Computed values

With r2SCAN, we obtain for cubic ZrPd$_{3}$ in Pm-3m, No. 221 a volume of 16.0 Å³/atom. In experiments on ZrPd3 (P63/mmc), the volume is 15.74 Å³/atom (diffraction).